{"formula": "beta-silicon nitride", "sg": "No. 176", "case": "P = 6 GPa", "xc": "r2SCAN", "remark": "without LO-TO splitting", "highest Γ-point phonon frequency [cm-1]": 1096, "measured": "Si3N4 (P63/m) at ambient pressure: highest zone-centre phonon = 1047 cm⁻¹ (Raman)"}
{"formula": "Ti3Mo2Ge3C8", "sg": "P3m1", "case": "on the lattice of Ti3Mo2Si3C8", "xc": "PET-OMAD-S (machine-learned potential)", "remark": "without LO-TO splitting", "highest Γ-point phonon frequency [cm-1]": 759}
{"formula": "NbTi", "sg": "No. 221", "xc": "r2SCAN", "remark": "without LO-TO splitting", "highest Γ-point phonon frequency [cm-1]": 215}
{"formula": "Al₂GaInSb₄", "sg": "No. 82", "xc": "HSE06", "remark": "without LO-TO splitting", "highest Γ-point phonon frequency [cm-1]": 324}
{"formula": "SnGe₂STe₂", "sg": "No. 156", "case": "P = 4 GPa", "xc": "r2SCAN", "remark": "without LO-TO splitting", "highest Γ-point phonon frequency [cm-1]": 224}
{"formula": "Al₃Cu₄Ag", "sg": "No. 156", "xc": "MACE-MPA-0 (machine-learned potential)", "remark": "without LO-TO splitting", "highest Γ-point phonon frequency [cm-1]": 295}
{"formula": "tetragonal strontium titanate", "sg": "No. 140", "case": "+1.2% shear, axes [110] and [001]", "xc": "HSE06", "remark": "without LO-TO splitting", "highest Γ-point phonon frequency [cm-1]": 855, "measured": "unstrained SrTiO3 (cubic perovskite, Pm-3m): highest zone-centre phonon = 546 cm⁻¹ (earlier experimental reports)"}
{"formula": "AgCo₂Zr₂", "sg": "No. 71", "case": "+1.5% biaxial strain parallel to (001)", "xc": "HSEsol", "remark": "without LO-TO splitting", "highest Γ-point phonon frequency [cm-1]": 305}
{"formula": "Ga₂GeTe", "sg": "No. 122", "case": "P = 4 GPa", "xc": "PBEsol", "remark": "without LO-TO splitting", "highest Γ-point phonon frequency [cm-1]": 310}
{"formula": "GaB₃As₃Sb", "sg": "No. 156", "xc": "SevenNet-0+D3(BJ) (machine-learned potential)", "remark": "without LO-TO splitting", "highest Γ-point phonon frequency [cm-1]": 641}
{"formula": "Sr2OS", "sg": "R-3m", "case": "on the lattice of Ba2OS", "xc": "PBEsol", "remark": "without LO-TO splitting", "highest Γ-point phonon frequency [cm-1]": 262}
{"formula": "antiperovskite InY₃C", "xc": "PBEsol", "remark": "without LO-TO splitting", "highest Γ-point phonon frequency [cm-1]": 315}
{"formula": "ZnMg₂O₃", "sg": "No. 9", "case": "-1.2% biaxial strain parallel to (001)", "xc": "r2SCAN", "remark": "without LO-TO splitting", "highest Γ-point phonon frequency [cm-1]": 567}
{"formula": "Ga₂Mn", "sg": "No. 123", "xc": "LDA", "remark": "without LO-TO splitting", "highest Γ-point phonon frequency [cm-1]": 324}
{"formula": "Ni₃Sb", "sg": "No. 221", "xc": "rVV10", "remark": "without LO-TO splitting", "highest Γ-point phonon frequency [cm-1]": 234}
{"formula": "CdMn₂Si", "sg": "No. 123", "xc": "optPBE-vdW", "remark": "without LO-TO splitting", "highest Γ-point phonon frequency [cm-1]": 340}
{"formula": "Co₃NCl₂I", "sg": "No. 6", "xc": "r2SCAN+rVV10", "remark": "without LO-TO splitting", "highest Γ-point phonon frequency [cm-1]": 672}
{"formula": "Sb₄AlNAs₄", "sg": "No. 82", "xc": "HSE06", "remark": "without LO-TO splitting", "highest Γ-point phonon frequency [cm-1]": 411}
{"formula": "CdCu", "sg": "P-6m2", "xc": "PBEsol", "remark": "without LO-TO splitting", "highest Γ-point phonon frequency [cm-1]": 206}
{"formula": "AuLaAs", "sg": "No. 194", "xc": "optPBE-vdW", "remark": "without LO-TO splitting", "highest Γ-point phonon frequency [cm-1]": 173}
{"formula": "In₂CaTe₄", "sg": "No. 87", "xc": "LDA", "remark": "without LO-TO splitting", "highest Γ-point phonon frequency [cm-1]": 194}
{"formula": "ZnRu₃", "sg": "No. 47", "xc": "SevenNet-0 (machine-learned potential)", "remark": "without LO-TO splitting", "highest Γ-point phonon frequency [cm-1]": 257}
{"formula": "thorium nitride fluoride (ThNF)", "sg": "No. 166", "case": "+1.5% biaxial strain parallel to (0001)", "xc": "r2SCAN", "remark": "without LO-TO splitting", "highest Γ-point phonon frequency [cm-1]": 567}
{"formula": "barium zinc fluoride (BaZnF₄)", "sg": "No. 63", "xc": "PBEsol", "remark": "without LO-TO splitting", "highest Γ-point phonon frequency [cm-1]": 526}